Measurements on Be4TeO7 (F-43m) find a = 7.577 Å (diffraction). We ran DFT-PBEsol on Be₄TeO₇ (#216) and found that its unit-cell edge length a is 7.605 Å. When Hg3Zn3Se3Te2S (P31m) is calculated with DFT (r2SCAN), the unit-cell edge length a is 7.339 Å and the unit cell dimension c is 7.006 Å.